| Formula | Symmetry | System | Method | Mean atomic volume [Å3/atom] | lab value |
|---|---|---|---|---|---|
| monoclinic Bi2ScIn3N6 | C2 | - | DFT (PBEsol) | 14 | - |
| rhombohedral K3NaMnCl6 | R-3c | magnetic moments reversed on every other (0001) plane | DFT (LDA) | 24 | K3NaMnCl6 (R-3c): volume 26.80 Å³/atom (diffraction) |